## MgHg2ZnTe4 [Pmm2, No. 25], -3% axial strain along [001] at fixed cross-section
TASK results
calculated band gap: 1.43 eV

## Pb2BeSTe2 [I4/mmm, No. 139]
TASK results
calculated band gap: 2.03 eV

## SrPbO3 (strontium plumbate) [I4/mcm, No. 140], lattice parameters set to SrRuO3 values
HSE12s results
calculated band gap: 2.39 eV
experimental value: unstrained SrPbO3 (Pnma): band gap 1.76 eV (optical)

## Fe2CoAlC [P4/mmm, No. 123], 3 GPa
HSE06 results
calculated band gap: 0.00 eV

## SnGe3Se3Te [Pm, No. 6], +2.4% (001) biaxial strain
GW (G0W0 from PBE) results
calculated band gap: 1.06 eV

## Hf4SnS9Se [P3m1, No. 156], 6 GPa
LDA results
remark: doubtful: the gap is so narrow that the bands may be crossed or inverted
calculated band gap: 0.13 eV

## YAlCl6 [C2, No. 5], -2% (001) biaxial strain
r2SCAN+rVV10 results
calculated band gap: 5.13 eV

## Ba5AuZn4 [P4/mmm, No. 123]
AM05 results
calculated band gap: 0.00 eV

## POCl3 [Pmn21, No. 31], 4.5 GPa
B3LYP results
calculated band gap: 6.66 eV

## In3GaSe3S [Cm, No. 8], +2% equibiaxial strain in (100), other strain components zero
HSE06+D3 results
calculated band gap: 1.13 eV

## RbAlI4O12 [C2, No. 5]
PBEsol results
calculated band gap: 3.15 eV

## La2NSeF [C2/m, No. 12]
PBEsol results
calculated band gap: 2.01 eV

## Ti6C3N2 [C2/m, No. 12], -3% (010) biaxial strain
optPBE-vdW results
calculated band gap: 0.00 eV

## CoAsO4 [P2/m, No. 10]
evGW0@PBEsol results
calculated band gap: 3.02 eV

## Sr3C [Cmme], on the lattice of Ba3C
HSE06 results
calculated band gap: 0.00 eV

## SrPb5Te6 [C2/m], +1.5% biaxial strain in the (001) plane
HSE06 results
calculated band gap: 1.48 eV

## C6H14N4O6 [P21/c], +1.5% biaxial strain in the (100) plane
HSE06+D3 results
calculated band gap: 4.74 eV

## Ag6AsPSe8 [Pm, No. 6]
PBE0 results
remark: doubtful: the cells may differ in a second way, such as a distortion that only some of them made, so their differences needn't come from the stated change
calculated band gap: 1.76 eV

## HfZrO6 [Pm]
HSE06+D3(BJ) results
calculated band gap: 5.45 eV

## In4NP2As [P3m1]
r2SCAN results
calculated band gap: 0.00 eV

## K2GeF6 (potassium hexafluorogermanate) [Fm-3m, No. 225]
PBEsol results
calculated band gap: 6.14 eV

## Hg3STe2 [Imm2, No. 44]
EV93 results
calculated band gap: 0.00 eV

## Pd2CuGa [P4/mmm, No. 123], +1.6% equibiaxial strain in (001), other strain components zero
HISS results
calculated band gap: 0.00 eV

## Tl2NbO3F [I4mm], -1.5% uniaxial strain along [100], other dimensions held
HSE06 results
calculated band gap: 2.90 eV